DFT results

formula; space group; system; functional; remark; result; experimental value
hcp Mg; -; -1.6% biaxial strain in the (11-20) plane; GGA-PBEsol; -; "lattice constant a 3.145 Å; lattice parameter c 5.070 Å; mass density 1.836 g cm⁻³; mean nearest-neighbour (NN) spacing 3.123 Å; minimum first-shell distance around Mg 3.123 Å; longest Mg bond length in the first coordination shell 3.204 Å"; "unstrained Mg (P63/mmc): density 1.74 g/cm³ (cast); unstrained Mg (hex, P63/mmc): a = 3.21 Å"
Rb3NbO8; I-42m; -; r²SCAN; -; "lattice constant a 7.099 Å; lattice parameter c 7.966 Å; mass density 3.949 g cm⁻³; mean nearest-neighbour (NN) spacing 1.862 Å"; a = 7.061, c = 8.063 Å (single crystal, single-crystal X-ray diffraction)
GdAlO3; R-3c; +3% uniaxial strain along [1-100]; GGA-PBE; doubtful: the cells may differ in a second way, such as a distortion that only some of them made, so their differences needn't come from the stated change; "lattice constant a 5.444 Å; lattice parameter c 12.83 Å; mass density 7.175 g cm⁻³; mean nearest-neighbour (NN) spacing 1.987 Å; minimum first-shell distance around O 1.895 Å; longest O bond length in the first coordination shell 1.965 Å"; unstrained GdAlO3 (perovskite, Pnma): density 7.44 g/cm³
O5Ta2; Cmmm; +0.8% biaxial strain in the (001) plane; LDA; -; "lattice constant a 3.852 Å; cell length b 13.05 Å; lattice parameter c 3.845 Å; mass density 7.590 g cm⁻³; mean nearest-neighbour (NN) spacing 1.937 Å; minimum first-shell distance around O 1.909 Å"; unstrained O5Ta2 (β (orthorhombic)): density 8.18 g/cm³ (296 K)